{"formula": "BaBi₂ZrO₆", "sg": "R-3, no. 148", "case": "at a pressure of 1.5 GPa", "xc": "DFT-r2SCAN", "volume per atom [Å³ per atom]": 17.2}
{"formula": "CsRbGeBr₄", "sg": "I4mm, no. 107", "case": "(110) biaxial strain, ε = -2%", "xc": "DFT-r2SCAN", "E_strained − E_unstrained [meV per atom]": 3.145, "mean in-plane normal stress in the tension-positive convention [GPa]": -0.682}
{"formula": "Ga₂Te₃", "sg": "I4₁md, no. 109", "case": "(001) biaxial strain, ε = +1.5%", "xc": "DFT-r2SCAN", "ε⊥ (normal to the (001) plane) [%]": -0.673}
{"formula": "rhombohedral Bi", "sg": "R-3m", "case": "-1.5% uniaxial strain along [1-100]", "xc": "r²SCAN+rVV10", "volume per atom [Å³ per atom]": 35.4, "measured": "unstrained Bi (R-3m): volume 34.99 Å³/atom (4 K, diffraction)"}
{"formula": "Hf₆NiGe₂", "sg": "P-62m, no. 189", "case": "-0.5% uniaxial strain parallel to [0001]", "xc": "DFT-HSE06", "volume per atom [Å³ per atom]": 19.1}
{"formula": "TiAs2O6ClF", "sg": "P3", "xc": "r²SCAN+D3(BJ)", "remark": "doubtful: the cell and its end members may not have kept one structure", "mixing energy relative to TiAs₂O₆F₂ and TiAs₂O₆Cl₂ in the P-3 structure [meV per atom]": 3.431}
{"formula": "TaNbBi₂O₁₀", "sg": "Amm2, no. 38", "xc": "SevenNet-0 (machine-learned potential)", "lowest optical-branch frequency at the BZ center (negative for an imaginary mode) [1/cm]": 18.87}
{"formula": "AuIn₂Pd₂Sb", "sg": "R-3m, no. 166", "xc": "DFT-PBEsol", "K0 [GPa]": 108}
{"formula": "Ag₂HgSnS₂TeSe", "sg": "P1, no. 1", "xc": "DFT-r2SCAN", "a-axis length [Å]": 5.962, "b-axis lattice constant [Å]": 5.997, "c [Å]": 7.433, "volumetric mass density [g/cm3]": 6.076, "average nearest-neighbor distance [Å]": 2.539}
{"formula": "YPt₂Pd", "sg": "P4/mmm, no. 123", "xc": "DFT-r2SCAN", "room-temperature resistivity [micro-ohm cm]": 13.1}
{"formula": "double perovskite Cs₂InBiCl₆", "xc": "DFT-HSE06", "volume per atom [Å³ per atom]": 37.4}
{"formula": "HgAlAsSe", "sg": "R3m, no. 160", "xc": "MS2", "theoretical smallest valence-to-conduction band gap at the same k-point [eV]": 0.684}